First-principles data

PBEsol run on orthorhombic MnMg14Ca in No. 38, neutral interstitial C atom, 32-atom cell, from the pure elements finished: E_form = 0.51 eV
PBE+D3 run on trigonal ordered Ga0.5Al0.5As in No. 156, neutral Al self-interstitial, under -0.8% of biaxial strain in the (0001) plane, 36-atom cell, from the pure elements (remark: doubtful: it includes the strain energy of another functional's geometry) finished: E_form = 2.17 eV
PET-OMat-S+D3(BJ) (machine-learned potential) run on orthorhombic GaIn2P3 in No. 44, neutral In-on-Ga antisite, 30-atom cell, from the pure elements finished: E_form = 0.44 eV
PBE run on CuAl2, (101) slab, about 8 Å thick, with Rh for the outermost Cu finished: calculated band gap = 0.00 eV
HSE03 run on PdSb2 in C2/c, (001) surface, 12.0 Å film finished: calculated band gap = 0.00 eV; vs lab value: bulk PdSb2 (Pa-3): band gap 0 eV (a metal, no gap)
vdW-DF-C09 run on LaYO3 in P21/m, (010) surface, 7.5 Å film finished: γ_surf = 1.48 J m-2
SevenNet-0 (machine-learned potential) run on monoclinic MgSrO4 in No. 14 finished: GH = 22.56 GPa, aggregate Young's modulus Y (VRH) = 61.41 GPa, maximum phonon frequency at Γ (simulation cell) = 897.8 1/cm, polycrystalline Poisson's ratio ν (Hill average) = 0.361, longitudinal sound velocity vl (polycrystalline) = 5.136 km/s, polycrystalline transverse sound velocity = 2.394 km/s
WC run on zincblende InP in No. 216 finished: mean atomic volume = 25.4 Å3/atom; vs lab value: volume 25.03 Å³/atom (diffraction)
PBE run on hexagonal W3Ta2CN4 in No. 187, C-site S, 1 in 4 finished: N(E) within ~0.4 eV of EF = 0.374 states/eV per atom
PBEsol run on hexagonal Cd3Sc(0001) surface in No. 194, 9.6 Å film finished: work function = 4.01 eV
PBE run on tetragonal BiSr2Cs5Sb2(100) surface in No. 107, 6.0 Å film finished: mean nearest-neighbour distance = 3.635 angstrom, minimum atomic pair distance r_min = 3.266 angstrom
PBEsol run on BaLiTeF in P4/nmm finished: a-axis lattice constant = 4.467 angstrom, lattice parameter c = 9.616 angstrom, density = 5.035 g/cm3, mean nearest-neighbour distance = 2.711 angstrom, minimum atomic pair distance r_min = 2.649 angstrom
PBE run on orthorhombic CoFeB(110) surface in No. 69, 3.6 Å film finished: net magnetic moment μ = 1.14 μB/atom
PBE run on trigonal Zn2CaSb2(11-20) surface in No. 164, 8.7 Å film finished: electron affinity (EA) = 3.23 eV
PBEsol run on β-Li3Sb, neutral Li vacancy defect (next to 8 Li), 64-atom cell finished: average outward movement of the atoms coordinating the defect site = -0.164 angstrom, largest host-atom relaxation distance = 0.164 angstrom
PBE run on orthorhombic W2VN3 in No. 38 finished: N(E) within ~0.4 eV of EF = 0.507 states/eV per atom
PBEsol run on monoclinic OsSbSe(100) surface in No. 14, 11.7 Å film finished: ionization energy = 4.74 eV
PBEsol run on orthorhombic Ti2CSi(100) surface in No. 44, 5.9 Å film finished: γ_surf = 2.25 J m-2
HSE06@PBE run on Li4NH in I41/a, (110) surface, 6.8 Å film finished: ionization energy = 4.12 eV
PBEsol run on monoclinic Cu2GeS3(010) surface, 16.7 Å film finished: calculated band gap = 0.41 eV; vs lab value: bulk Cu2GeS3 (Cc): band gap 1.59 eV (exciton photoluminescence)
PBE run on monoclinic ordered RuGe0.5Si0.5(100) surface in No. 4, 14.4 Å film finished: mean nearest-neighbour distance = 2.438 angstrom, vertical distance between the film's topmost and bottommost nuclei = 12.93 angstrom, minimum atomic pair distance r_min = 2.390 angstrom
LAK run on tetragonal CuLaOSe(100) surface in No. 129, 8.0 Å film finished: calculated band gap = 1.67 eV; vs lab value: bulk CuLaOSe (tetragonal, P4/nmm): band gap 2.82 eV (direct)
PBE run on monoclinic InGaBAl3N6 in No. 8 (remark: doubtful: the cells may differ in a second way, such as a distortion that only some of them made, so their differences needn't come from the stated change) finished: hole effective mass (harmonic mean over directions) = 0.713 mₑ
PBE run on tetragonal CdCoAs(100) surface in No. 129, 6.0 Å film finished: net magnetic moment μ = 0.00 μB/atom